DFT results

formula  space group  system  theory  result  lab value
ordered AlP0.5As0.5  P3m1, no. 156  (0001) plane strained biaxially by +2.4%  DFT-PBE  a-axis lattice constant 4.059 Å; lattice parameter c 6.445 Å; D_calc 2.888 g/cm3; avg. NN distance r_NN 2.434 Å; min. Al–1NN distance 2.398 Å; longest Al bond length in the first coordination shell 2.492 Å  -
ordered W0.375Mo0.625N  P-3m1, no. 164  -  DFT-r2SCAN  a-axis lattice constant 2.849 Å; lattice parameter c 22.98 Å; D_calc 11.76 g/cm3; avg. NN distance r_NN 2.156 Å; min. W–1NN distance 2.125 Å; longest W bond length in the first coordination shell 2.243 Å  -
GeBi2Te4  I-4m2, no. 119  P = 2 GPa  DFT-PBEsol  a-axis lattice constant 6.058 Å; lattice parameter c 11.85 Å; D_calc 7.644 g/cm3; avg. NN distance r_NN 2.957 Å; ⟨d⟩ from the Bi site to its 6 NNs 3.056 Å  GeBi2Te4 (trigonal, R-3m) at ambient pressure: density 7.512 g/cm³ (X-ray density)
Cu5NiSn2  Pmm2, no. 25  -1.6% [010] uniaxial strain  DFT-PBE  a-axis lattice constant 4.346 Å; lattice parameter b 5.325 Å; lattice parameter c 4.903 Å; D_calc 8.983 g/cm3; avg. NN distance r_NN 2.620 Å; min. Sn–1NN distance 2.665 Å  -
LuCo6Ge6  P6/mmm, no. 191  -  DFT-PBE  a-axis lattice constant 5.077 Å; lattice parameter c 7.820 Å  -
Bi2O2Se  I4/mmm  -0.8% biaxial strain in the (001) plane  DFT-PBEsol  a-axis lattice constant 3.843 Å; lattice parameter c 12.22 Å; D_calc 9.729 g/cm3; avg. NN distance r_NN 2.496 Å; min. Bi–1NN distance 2.309 Å; longest Bi bond length in the first coordination shell 2.309 Å  unstrained Bi2O2Se (body-centred tetragonal layered, I4/mmm): a = 3.89 Å (X-ray diffraction)
Ag2I3  R-3c, no. 167  -  DFT-PBEsol  a-axis lattice constant 7.298 Å; lattice parameter c 19.76 Å; D_calc 6.522 g/cm3; avg. NN distance r_NN 2.911 Å  -
monoclinic ZrO2  P2_1/c, no. 14  (001) plane strained biaxially by -0.75%  DFT-PBE  a-axis lattice constant 5.152 Å; lattice parameter b 5.206 Å; lattice parameter c 5.413 Å; D_calc 5.712 g/cm3; avg. NN distance r_NN 2.084 Å; min. Zr–1NN distance 2.046 Å  ZrO2 (monoclinic (baddeleyite), P21/c): a = 5.145, b = 5.208 Å (on the paper's own axes); unstrained ZrO2 (monoclinic, P21/c): density 5.89 g/cm³ (298 K)
InAlO3  R3m, no. 160  +0.8% [0001] uniaxial strain  DFT-PBE  a-axis lattice constant 3.269 Å; lattice parameter c 18.30 Å; D_calc 5.584 g/cm3; avg. NN distance r_NN 1.961 Å; min. Al–1NN distance 1.888 Å; longest Al bond length in the first coordination shell 1.924 Å  -
tetradymite-type Sb2SeTe2  -  (0001) plane strained biaxially by +2.25%  PBE+D3(BJ)  a-axis lattice constant 4.282 Å; lattice parameter c 28.58 Å; D_calc 6.340 g/cm3; avg. NN distance r_NN 3.008 Å; min. Sb–1NN distance 3.006 Å; longest Sb bond length in the first coordination shell 3.014 Å  unstrained Sb2SeTe2 (R-3m): a = 4.188, c = 29.937 Å (302 K, diffraction)
ordered ZnSe0.5Te0.5  P3m1, no. 156  (0001) plane strained biaxially by +3%  DFT-PBEsol  a-axis lattice constant 4.250 Å; lattice parameter c 6.670 Å; D_calc 5.368 g/cm3; avg. NN distance r_NN 2.515 Å; min. Te–1NN distance 2.616 Å; longest Te bond length in the first coordination shell 2.631 Å  -
ordered Hf1.5Ti0.5AlC  P3m1, no. 156  -  DFT-r2SCAN  a-axis lattice constant 3.215 Å; lattice parameter c 14.18 Å; D_calc 8.650 g/cm3; avg. NN distance r_NN 2.398 Å  -